First-principles data

| Formula | Symmetry | Functional | Result | lab value |
|---|---|---|---|---|
| trigonal GeIn2La3 | P-3m1, trigonal | r2SCAN+SOC | cell volume per atom 29.2 A^3/atom | - |
| orthorhombic ordered Hg0.5Zn0.5S | Pmc21, orthorhombic | DFT-r2SCAN | lowest zone-center optical phonon frequency (negative if imaginary) 25.01 1/cm; isotropic average of the lattice thermal conductivity tensor at 300 K 1.974 W/mK; average lattice thermal conductivity of the isotopically pure crystal at 300 K 2.002 W/mK | - |
| β-cristobalite SiO2 | I-42d | TM | cell volume per atom 14.4 A^3/atom | SiO2 (P3221): volume = 12.54 Å³/atom (diffraction) |
| monoclinic Cd2O7Sb2 | C2/m, monoclinic | DFT-PBEsol | transverse acoustic velocity vT in polycrystalline form 2.038 km/s; Debye temperature from elastic constants 273.7 K | - |